Calculated properties

Pd3AgAuIn [P3m1], on the lattice of Pd3AgCuIn by DFT-PBEsol → density of states within about 0.2 eV of the Fermi level 0.350 states/eV per atom
ScGa2AlO6 [R3], +3% biaxial strain in the (0001) plane by HSEsol → computed smallest direct gap 4.673 eV
Re₃Te₂Se₂Br, atomically thin sheet by DFT-PBE → lattice constant a 6.772 Å, lattice constant b 6.945 Å, mean distance to the nearest neighbour 2.576 Å, height between the outermost atoms 8.346 Å, shortest distance from Br to its first shell of neighbours 2.535 Å, longest distance from Br to its first shell of neighbours 2.535 Å
CaMnO3 [Pnma] by DFT (LDA) (remark: not the ground state) → formation energy -2.66 eV per atom; vs experiment: formation enthalpy = -1238 kJ/mol, or -2.566 eV/atom (powder)
W₃MoSSe₇ [P3m1, no. 156], biaxial ε∥ = -1%, (0001) plane by GFN1-xTB (tight binding) (remark: doubtful: it relaxed to a cell whose proportions differ from the given one's by over 8%) → hole mass (harmonic mean over directions) 1.124 m_e, energy relative to the unstrained cell 2.318 meV/atom, mean in-plane stress, positive in tension -2.008 GPa
1T'-molybdenum ditelluride by SevenNet-l3i5 (machine-learned potential) (remark: doubtful: it includes the strain energy of another functional's geometry) → formation energy -0.28 eV per atom; vs experiment: formation enthalpy = -84 kJ/mol (powder, 298.15 K, quoted from O'Hare and Hope)
RuCoNiAl₆ [P3m1, no. 156] by SevenNet-l3i5 (machine-learned potential) (remark: without LO-TO splitting) → highest zone-center phonon 329 cm⁻¹
Sc2AlBi3 [P-6m2] by optB88-vdW → formation energy -0.33 eV per atom
Pd₃Nb₂Se₈ [Pbam, no. 55] by r²SCAN+rVV10 (remark: doubtful: it includes the strain energy of another functional's geometry) → formation energy -0.70 eV per atom
NbPS [Immm, no. 71], uniaxial [100] strain of +1% by DFT-PBEsol → lattice constant a 3.430 Å, lattice constant b 4.679 Å, lattice constant c 11.85 Å, density 5.449 g/cm³, mean distance to the nearest neighbour 2.448 Å, shortest distance from P to its first shell of neighbours 2.225 Å; vs experiment: NbPS (Immm): a = 3.438, b = 4.725, c = 11.88 Å (diffraction, on the paper's own axes); unstrained NbPS (Immm): density = 5.29 g/cm³ (powder)
TiTaNb₅N₇ [I4mm, no. 107] by r²SCAN+rVV10 → density of states within about 0.4 eV of the Fermi level 0.417 states/eV per atom
Ga₂NP [P3m1, no. 156], biaxial ε∥ = -2%, (0001) plane by revPBE → density of states within about 0.2 eV of the Fermi level 0.091 states/eV per atom
MgCu2-type EuAl₂ by DFT-PBEsol → volume 20.9 Å³ per atom
cubic strontium titanate [Pm3̄m, no. 221] by PBEsol0 → computed band gap 3.86 eV; vs experiment: band gap = 3.2 eV (298 K)
Ag₂In [Cm, no. 8], biaxial ε∥ = +1.2%, (001) plane by DFT-PBE → density of states within about 0.2 eV of the Fermi level 0.254 states/eV per atom, energy relative to the unstrained cell 1.815 meV/atom, mean in-plane stress, positive in tension 1.145 GPa
Ga₃AlO₆ [R3, no. 146], biaxial ε∥ = -3%, (0001) plane by GFN1-xTB (tight binding) → volume 9.9 Å³ per atom
MgAl [R3̄m, no. 166], uniaxial [11̄00] strain of -2% by PET-OMat-S (machine-learned potential) (remark: without LO-TO splitting) → highest zone-center phonon 287 cm⁻¹
Pa [I4/mmm] by AM05+SOC → density of states within about 0.2 eV of the Fermi level 2.405 states/eV per atom, mean Fermi velocity 4.488 10⁵ m/s
ScAl2BN4 [P3m1] by DFT-r2SCAN → electron effective mass 0.83 electron masses
LuGaO₃ [P6₃/mmc, no. 194] by DFT-PBE → lattice constant a 3.458 Å, lattice constant c 11.72 Å, density 8.008 g/cm³, mean distance to the nearest neighbour 2.005 Å; vs experiment: LuGaO3 (phase not stated): density = 8.8 g/cm³
Al₈Se₅S₃ [P3m1, no. 156] by PET-OMat-S+D3(BJ) (machine-learned potential) → lowest optical phonon at the zone centre (negative if imaginary) 15.80 cm⁻¹
zinc-blende gallium arsenide [F4̄3m, no. 216], uniaxial [110] strain of +0.8% by r²SCAN0 → computed band gap 1.83 eV; vs experiment: unstrained GaAs (zincblende, F-43m): band gap = 1.43 eV
ScInN₂ [P4/mmm, no. 123] by WC → lowest optical phonon at the zone centre (negative if imaginary) 150.0 cm⁻¹
Nb₂RuPt [P4/mmm, no. 123] by DFT-PBEsol → mean Fermi velocity 4.609 10⁵ m/s